{"formula": "Al₂La₃O₉Ti", "sg": "Cmmm, no. 65", "xc": "LDA", "magnetic moment [μB/atom]": 0.03}
{"formula": "In₂STe", "sg": "P4/mmm, no. 123", "xc": "LDA+SOC", "density of states within about 0.2 eV of the Fermi level [states/eV per atom]": 0.456}
{"formula": "Al₈As₃P₅", "sg": "Pm, no. 6", "case": "fixed Ga₈P₅As₃ cell", "xc": "PBEsol", "hole mass (harmonic mean over directions) [m_e]": 0.347}
{"formula": "Ga2B2N3Sb", "sg": "Pmm2", "xc": "LDA", "remark": "doubtful", "density of states within about 0.2 eV of the Fermi level [states/eV per atom]": 0.049}
{"formula": "TaSe2", "sg": "P63/mmc", "case": "at 2 GPa", "xc": "optB88-vdW", "volume [Å³/atom]": 22.0, "measured": "TaSe2 (P63/mmc) at ambient pressure: volume = 21.58 Å³/atom (diffraction)"}
{"formula": "AsBe₂K₂Sb", "sg": "P6̄m2, no. 187", "xc": "PBEsol", "remark": "without LO-TO splitting", "highest zone-center phonon [cm-1]": 586}
{"formula": "LiO₆Ti₂Y", "sg": "Pmn2₁, no. 31", "xc": "PW91", "volume [Å³/atom]": 11.0}
{"formula": "As₄Ga₅P", "sg": "I4̄, no. 82", "xc": "PBE", "lattice constant a [Å]": 9.008, "lattice constant c [Å]": 5.698, "density [g/cm³]": 4.879, "mean distance to the nearest neighbour [Å]": 2.441, "shortest distance from As to its first shell of neighbours [Å]": 2.480, "longest distance from As to its first shell of neighbours [Å]": 2.488}
{"formula": "TaNbO5", "sg": "P2/m", "xc": "PBE", "remark": "doubtful: it includes the strain energy of another functional's geometry", "formation energy [eV/atom]": -2.74}
{"formula": "HfSe₄Si₄Zr₃", "sg": "I4mm, no. 107", "xc": "r2SCAN", "formation energy [eV/atom]": -1.18}
{"formula": "BeHgS₈Zn₆", "sg": "P3m1, no. 156", "xc": "PBEsol", "formation energy [eV/atom]": -0.73}
{"formula": "WMoSeTe3", "sg": "P3m1", "xc": "rev-vdW-DF2", "volume [Å³/atom]": 24.1}
{"formula": "InSb", "sg": "C2/m, no. 12", "case": "fixed AgIn cell", "xc": "PBEsol", "mean distance to the nearest neighbour [Å]": 2.881, "mean distance from the Sb site to its 12 nearest neighbours [Å]": 3.062}
{"formula": "cubic boron arsenide", "sg": "F4̄3m, no. 216", "case": "(001) biaxial strain, ε = +0.5%", "xc": "PBE", "computed band gap [eV]": 1.10, "measured": "unstrained BAs (zincblende, F-43m): band gap = 1.82 eV"}
{"formula": "Sb4Se3Te3", "case": "sheet", "xc": "WC", "remark": "doubtful: it includes the strain energy of another functional's geometry", "formation energy [eV/atom]": -0.17}
{"formula": "Fe₃MnPt₂", "sg": "P4/mmm, no. 123", "xc": "WC", "remark": "doubtful: it includes the strain energy of another functional's geometry", "formation energy [eV/atom]": -0.04}